Simulation summary

calcite calcium carbonate [R-3c] by PBEsol → elastic constant C33 85.89 GPa, elastic constant C44 34.71 GPa, Poisson's ratio (Hill average) 0.323, longitudinal speed of sound in a polycrystal 6.764 km/s, transverse speed of sound in a polycrystal 3.458 km/s, elastic Debye temperature 501.1 K [measured: C33 = 83.1 GPa (calcite, single crystal, 298 K), C44 = 34.1 GPa (Brillouin spectroscopy), Poisson's ratio = 0.317 (calcite, 298 K, Hill average of single-crystal stiffnesses, ultrasonic pulse), longitudinal speed of sound = 6.26 km/s (calcite, average for zero-porosity isotropic aggregate), transverse speed of sound = 3.44 km/s (from the bulk and shear moduli), Debye temperature = 487 K (from elastic constants)]
trigonal H2CdO2 [P-3m1], biaxially strained by -2.4% in the (0001) plane by PBE+D3(BJ) → elastic constant C33 61.69 GPa, elastic constant C44 17.41 GPa, energy relative to the unstrained cell 5.441 meV/atom, mean in-plane stress, positive in tension -3.584 GPa, Poisson's ratio (Hill average) 0.312
RuCoNiAl3 [P4mm] by r2SCAN → elastic constant C33 352.2 GPa, elastic constant C44 132.4 GPa, Drude plasma energy (mean over directions) 4.116 eV, Drude plasma energy (in the basal plane) 4.415 eV, Drude plasma energy (along c) 3.441 eV, resistivity times mean free path, ρλ (mean over directions) 16.16 10⁻¹⁶ Ω m²
tetragonal HfVNbN3 [I4mm] by PBEsol → elastic constant C33 515.5 GPa, elastic constant C44 46.21 GPa, Drude plasma energy (mean over directions) 6.622 eV, Drude plasma energy (in the basal plane) 8.063 eV, Drude plasma energy (along c) 1.242 eV, resistivity times mean free path, ρλ (mean over directions) 6.874 10⁻¹⁶ Ω m²
trigonal ordered Ge0.25Si0.75 [P3m1], -0.5% uniaxial deformation along [0001] by PBEsol → elastic constant C33 204.4 GPa, elastic constant C44 46.02 GPa, energy relative to the unstrained cell 0.313 meV/atom, uniaxial stress, positive in tension -0.967 GPa, Poisson's ratio (Hill average) 0.228, longitudinal speed of sound in a polycrystal 7.265 km/s
chalcopyrite AgGaSe2 [I-42d] by PBEsol → elastic constant C33 70.94 GPa, elastic constant C44 23.38 GPa, Poisson's ratio (Hill average) 0.361, longitudinal speed of sound in a polycrystal 3.855 km/s, transverse speed of sound in a polycrystal 1.800 km/s, elastic Debye temperature 208.2 K [measured: C33 = 70.7 GPa (inelastic neutron scattering), C44 = 21.2 GPa (inelastic neutron scattering), Debye temperature = 156 K (chalcopyrite)]
tetragonal CaRu2Ge2 [I4/mmm] by PBEsol → elastic constant C33 163.3 GPa, elastic constant C44 49.65 GPa, Poisson's ratio (Hill average) 0.306, longitudinal speed of sound in a polycrystal 5.067 km/s, transverse speed of sound in a polycrystal 2.679 km/s, elastic Debye temperature 341.9 K
tetragonal ordered Zr0.5Hf0.5C [P4/mmm] by r2SCAN → elastic constant C33 495.5 GPa, elastic constant C44 176.9 GPa, Drude plasma energy (mean over directions) 3.289 eV, Drude plasma energy (in the basal plane) 3.256 eV, Drude plasma energy (along c) 3.352 eV, resistivity times mean free path, ρλ (mean over directions) 32.02 10⁻¹⁶ Ω m²
rhombohedral RbO3Cl [R3m] by PBEsol → elastic constant C33 12.74 GPa, elastic constant C44 10.87 GPa, Poisson's ratio (Hill average) 0.251, longitudinal speed of sound in a polycrystal 2.912 km/s, transverse speed of sound in a polycrystal 1.678 km/s, elastic Debye temperature 213.8 K
BeSO4 [I-4], +1% biaxial strain in the (001) plane by PBEsol → elastic constant C33 87.52 GPa, elastic constant C44 32.34 GPa, energy relative to the unstrained cell 0.152 meV/atom, mean in-plane stress, positive in tension 0.447 GPa, Poisson's ratio (Hill average) 0.111, longitudinal speed of sound in a polycrystal 5.531 km/s
hexagonal NiCuAl2 [P-6m2] by PBEsol → elastic constant C33 286.8 GPa, elastic constant C44 81.55 GPa, Poisson's ratio (Hill average) 0.284, longitudinal speed of sound in a polycrystal 6.310 km/s, transverse speed of sound in a polycrystal 3.465 km/s, elastic Debye temperature 492.5 K
alpha-magnesium hydride [P4_2/mnm] by PBEsol → elastic constant C33 132.0 GPa, elastic constant C44 36.46 GPa, Poisson's ratio (Hill average) 0.239, longitudinal speed of sound in a polycrystal 8.092 km/s, transverse speed of sound in a polycrystal 4.741 km/s, elastic Debye temperature 725.9 K